{"formula": "Ba₂FeWO₆ double perovskite", "sg": "Fm3̄m", "case": "double counting: following, kelvin: 1200", "xc": "PBEsol+DMFT at 1200 K, paramagnetic", "paramagnet's gap by DMFT [eV]": 1.2, "paramagnet's largest lasting local moment along one axis by DMFT [μB]": 3.8, "largest instantaneous local moment along one axis by DMFT [μB]": 3.87}
{"formula": "MnFe2O4", "sg": "Imma", "case": "double counting: following, kelvin: 600", "xc": "PBEsol+DMFT at 600 K, paramagnetic", "paramagnet's gap by DMFT [eV]": 4.4, "paramagnet's largest lasting local moment along one axis by DMFT [μB]": 4.8, "largest instantaneous local moment along one axis by DMFT [μB]": 4.80, "expt.": "MnFe2O4 (Fd-3m): optical gap 1.5 eV (nanostructure, 6 nm, diffuse reflectance)"}